Computed values

| formula | symmetry | case | experimental value | theory | calculated band gap [eV] |
|---|---|---|---|---|---|
| MgZnO$_2$ | Cmmm | -0.8% biaxial strain parallel to (001) | MgZnO2 (alloy, P63mc): band gap = 4.5 eV (film) | HSE06@PBE | 3.65 |
| ScInN$_2$ | C2/m | -1% biaxial strain parallel to (001) | - | PBEsol | 1.41 |
| Ge$_2$SbAlTe$_5$ | P3m1 | +2% (0001) biaxial strain, out-of-plane dimension fixed | - | r2SCAN0 | 1.09 |
| Hg$_7$S$_5$Se$_2$ | R3m | - | - | rSCAN | 0.00 |
| Ga3Al3N5P | Cm | -1.5% biaxial strain in the (001) plane | - | PBEsol | 0.00 |
| hexagonal lanthanum oxysulphide | - | - | - | GW (G₀W₀@PBE) | 4.48 |
| fcc columbium | - | - | Nb (Im-3m): band gap = 0 eV (a metal, no gap) | LDA | 0.00 |
| W$_2$MoO$_9$ | Cmmm | +1.2% [010] uniaxial strain | - | HSE06@PBE | 1.84 |
| GaAlBN$_3$ | P3m1 | at 5 gigapascals | - | HSE06 | 4.11 |
| Ba2ZrTiO6 | P4/mmm | - | Ba2ZrTiO6 (alloy, Pm-3m): band gap = 3.3 eV (diffuse reflectance) | PBEsol | 1.83 |
| Fe2PI | P-6m2 | - | - | revPBE | 0.00 |
| HfZr$_2$NbO$_8$ | Pmm2 | +2% biaxial strain parallel to (001) | - | rev-vdW-DF2 | 0.00 |
| Mg$_2$SnSiN$_4$ | I-4 | - | - | HSE06@PBE | 3.22 |
| Na$_2$Zn$_2$O$_3$ | P4$_3$2$_1$2 | +2% (100) biaxial strain, out-of-plane dimension fixed | - | HSE06@PBE | 2.88 |
| trigermanium tetranitride (Ge$_3$N$_4$) | I-43d | +1.5% biaxial strain parallel to (111) | - | PBE0@PBE | 3.65 |
| W2SeTe3 | P3m1 | - | - | GW (G₀W₀@PBE) | 1.05 |
| Sn2GaTaO6 | P4/mmm | - | - | PBE | 1.57 |
| Nb5TiN6 | P-3m1 | - | - | WC | 0.00 |
| Mg$_3$ZnO$_4$ | P4/mmm | - | - | HSE03 | 4.26 |
| soda niter (NaNO$_3$) | - | +0.75% shear, axes [0001] and [11-20] | - | HSE06@PBE | 5.22 |
| Ag2CO3 | P21/m | -0.8% uniaxial strain along [010] | unstrained Ag2CO3 (monoclinic, P21/m): band gap = 2.5 eV | WC | 0.51 |
| ZrSi$_5$C$_6$ | P31m | - | - | HSE06@PBE | 2.28 |
| A-type scandium sesquioxide | - | - | Sc2O3 (Ia-3): band gap = 5.7 eV | PBE0 | 6.00 |
| CaVAsBr | Pmm2 | - | - | PBEsol | 0.00 |